First-principles data

Formula & Space group & Case & Functional & Calculated smallest direct gap [eV] & measured \\
\hline
hexagonal CdTe & - & - & GW (G₀W₀@PBE) & 1.482 & CdTe (wurtzite, P63mc): band gap 1.53 eV (nanostructure, micro-photoluminescence) \\
Ge3Si & P-4m2 & - & HSE06@PBE & 1.198 & - \\
GeSb2Te4 & - & sheet, +0.75% biaxial strain in its plane & HSE06@PBE & 0.855 & - \\
HfSeTe & - & free-standing 2D crystal & DFT-HSE06 & 0.273 & - \\
ordered Hf$_{0.5}$Ti$_{0.5}$O$_2$ & P$\bar{4}$2$_1$m & +0.5% strain applied along the [100] axis & rev-vdW-DF2 & 2.347 & - \\
SnSe & - & free-standing 2D crystal & HSE06@PBE & 0.974 & - \\
HfGeSi$_2$O$_8$ & Imm2 & 10 GPa & DFT-PBEsol & 2.968 & - \\
ordered In$_{0.75}$Ga$_{0.25}$P & P$\bar{4}$m2 & - & DFT-PBE & 0.567 & In0.75Ga0.25P (P63mc): band gap 1.6 eV (nanostructure, 10 K, photoluminescence assigned to band-to-band emission) \\
ordered Sn$_{0.5}$Ge$_{0.5}$O & Cmc2$_1$ & 1.5 GPa & rev-vdW-DF2 & 2.039 & - \\
WMo3S5Se3 & Pm & +2% uniaxial strain along [010] & DFT-PBE & 1.318 & - \\
ordered Sn$_{0.5}$Ge$_{2.5}$N$_4$ & F$\bar{4}$3m & uniaxial [001] strain of +1.6%, laterally clamped & HSE06@PBE & 2.332 & - \\
InScO$_3$ & R3c & - & WC & 2.796 & - \\